{"compound": "tetragonal Hf₂RuPdBi₂", "space_group": "I4̄2d", "method": "HSE06", "volume [Å³ per atom]": 21.7}
{"compound": "Sr2Cu3O5", "space_group": "Cmmm", "method": "r2SCAN+SOC", "volume [Å³ per atom]": 13.1}
{"compound": "tetragonal Li₂MnGeSe₄", "space_group": "I4̄2m", "system": "up-up-down spin configuration", "method": "r²SCAN", "largest spin moment on one atom [μB]": 4.317, "energy relative to the parallel start [meV per Mn atom]": -5.175}
{"compound": "triclinic C₂₂H₁₀Cl₄N₂", "space_group": "P1̄", "system": "at 1 GPa", "method": "HSE06+D3(BJ)", "volume [Å³ per atom]": 11.4, "observed": "C22H10Cl4N2 (P-1) at ambient pressure: volume = 12.57 Å³/atom (174 K, diffraction)"}
{"compound": "YNiZn4", "space_group": "F-43m", "method": "PBEsol", "volume [Å³ per atom]": 15.3}
{"compound": "MgTiRh4Zn2", "space_group": "P4/mmm", "system": "P4/mmm order with 33% unlike pairs", "method": "PBEsol", "volume [Å³ per atom]": 13.7}
{"compound": "tetragonal Rb₃CrO₈", "space_group": "I4̄2m", "method": "SevenNet-0+D3(BJ) (machine-learned potential)", "lowest optical phonon at the zone centre (negative if imaginary) [cm⁻¹]": 50.11}
{"compound": "cubic LiScPdNi", "space_group": "F4̄3m", "method": "LDA", "formation energy [eV per atom]": -0.47}
{"compound": "tetragonal Sc₅CoGa₄", "space_group": "P4/mmm", "system": "-2% equibiaxial strain in (001)", "method": "PBEsol", "strain normal to the (001) plane [%]": 3.275}
{"compound": "orthorhombic SrPbGeSe₄", "space_group": "Ama2", "system": "sheared by +1.2% between the [100] and [010] axes", "method": "HSE06", "computed smallest direct gap [eV]": 2.350, "median energy of the optical transitions [eV]": 5.224}
{"compound": "trigonal LaAgSeSO₈", "space_group": "P3m1", "method": "r²SCAN", "volume [Å³ per atom]": 15.8}
{"compound": "tetragonal La₅Ag₄Cd", "space_group": "P4/mmm", "method": "v2-sregTM", "density of states within about 0.2 eV of the Fermi level [states/eV per atom]": 1.208}